crystal; space group; case; method; remark; result; experimental value
tungsten sulfoselenide; P6̄m2; S-site Bi (site 2 of 2), on 1 of 12 sublattice sites; PBE+D3(BJ); doubtful; M_tot per cell 0.912 μB; -
alpha-manganese telluride; P6₃/mmc; neutral Te interstitial, 36-atom host supercell, Mn-rich regime; r2SCAN; doubtful: it includes the strain energy of another functional's geometry; formation energy E_f 5.2 eV; -
SrNi2As2; -; (101) film, about 8 Å thick (on the ordered crystal's own axes), with Ge for the outermost As; PBEsol; -; "average nearest-neighbour interatomic distance 2.423 Å; thickness between the outermost atoms 6.813 Å; substituent–host nearest-neighbor distance in the film 2.264 Å"; -
vanadium dioxide(R); -; -; PBE; -; volume 10 Å³/atom; volume = 9.77 Å³/atom (diffraction)
pyrite-type tin dioxide; Pa3̄; (001) face, slab thickness = 7.7 Å; PBE; -; calculated VBM–CBM gap 0.7 eV; bulk SnO2 (rutile, P42/mnm): band gap = 3.5 eV
ordered Sn₀.₅Ge₀.₅Te; P4/mmm; (110) face, slab thickness = 12.2 Å; PBEsol; -; surface energy σ 0.2 J/m2; -
Al4 As2 P1 Sb1; Pm; -; PBE; doubtful; average ε_∞ 10.05; -
NbWSi4; C2/m; -; PBEsol; -; volume 14 Å³/atom; -